Computed values

tetragonal Al1 As1 Ga2 P2 in I4̄m2 was studied in DFT (PBEsol), where its bulk modulus equals 80 GPa. YScGaN3 in P3m1 was studied in PET-OMAD-S (machine-learned potential), where its bulk modulus equals 187 GPa. defect chalcopyrite CdGa₂Se₄ was studied in DFT (PBEsol), where its bulk modulus equals 36 GPa. Experiment gives it a bulk modulus of 41.5 GPa (experimental value quoted from Grzechnik et al.). cubic ordered AlSb₀.₂₅P₀.₇₅ in P4̄3m was studied in DFT (PBEsol), where its bulk modulus equals 76 GPa. Ru4AlSi3 in Im-3m was studied in PET-OMAD-S (machine-learned potential), where its bulk modulus equals 237 GPa. Within PET-OMAD-S (machine-learned potential), Co2HfSi2 in I4/mmm is found to have a bulk modulus of 189 GPa. Ta2WCN2 in P-6m2 was studied in PET-MAD-S 1.6 (machine-learned potential), where its bulk modulus equals 277 GPa. Within DFT (PBEsol), tetragonal ordered LiZnAs₀.₅P₀.₅ in P4̄m2 (m/n superlattice, m = 1, n = 1) is found to have a bulk modulus of 65 GPa. trigonal yttrium aluminum silicide YAl₂Si₂ in P3̄m1 was studied in DFT (PBEsol), where its bulk modulus equals 83 GPa. Within DFT (PBE), cubic lithium iodide LiI in Fm3̄m is found to have a bulk modulus of 20 GPa. Measurements on it find a bulk modulus of 17.1 GPa (NaCl structure, 298 K, adiabatic). Within DFT (PBEsol), cubic ordered Al₀.₇₅In₀.₂₅P in P4̄3m is found to have a bulk modulus of 82 GPa. Within DFT (PBEsol), CaRh2P2 in I4/mmm is found to have a bulk modulus of 151 GPa. Within DFT (r2SCAN), trigonal titanium tungsten nitride TiWN in P3m1 is found to have a bulk modulus of 276 GPa. In2AlSb2As in I-4m2 was studied in PET-OMAD-S (machine-learned potential), where its bulk modulus equals 49 GPa. gamma-CuBr (under 1.5 GPa pressure) was studied in DFT (PBEsol), where its bulk modulus equals 63 GPa. Experimentally, CuBr (F-43m) at ambient pressure has a bulk modulus of 38.7 GPa. tetragonal TaMo₂ intermetallic in I4/mmm was studied in DFT (PBEsol), where its bulk modulus equals 260 GPa. Within DFT (PBEsol), tetragonal Br1 Cl3 H4 Sr4 in I4mm is found to have a bulk modulus of 42 GPa. Within DFT (PBEsol), Cu2InAlO4 in R-3m is found to have a bulk modulus of 152 GPa. Within DFT (PBEsol), half-Heusler MgPdSb is found to have a bulk modulus of 91 GPa. cubic lithium hydride LiH in Fm3̄m was studied in DFT (PBEsol), where its bulk modulus equals 37 GPa. As measured, it has a bulk modulus of 31.4 GPa (polycrystal, 298 K, 7Li isotope, adiabatic, ultrasound). stishovite (SiO₂) in P4₂/mnm was studied in DFT (PBEsol), where its bulk modulus equals 294 GPa. When it is measured, the bulk modulus is 306 GPa (stishovite, isothermal). Within DFT (PBEsol), rutile MgF₂ in P4₂/mnm is found to have a bulk modulus of 101 GPa. Experimentally, MgF2 (P42/mnm) has a bulk modulus of 99.1 GPa. Within DFT (PBEsol), rhombohedral ordered Sc₀.₅In₀.₅N in R3̄m is found to have a bulk modulus of 196 GPa. the gallium nitride GaN (uniaxial strain ∥ [0001]: -3%) was studied in DFT (PBEsol), where its bulk modulus equals 204 GPa. Experiment gives unstrained GaN (wurtzite, P63mc) a bulk modulus of 210 GPa (300 K, adiabatic, from the measured elastic constants).